According to HSEsol, zinc blende GaP (space group F$\bar{4}$3m) has a calculated bandgap energy of 2.14 eV. In experiments on it, the band gap is 2.26 eV (300 K). At the LC-ωPBE level, alpha-BaZn2As2 (space group Pnma) (on the r2SCAN structure) shows a calculated bandgap energy of 4.69 eV. Experiment gives BaZn2As2 (tetragonal ThCr2Si2-type (beta), I4/mmm) a band gap of 0.23 eV (ceramic, four-probe dc conductivity).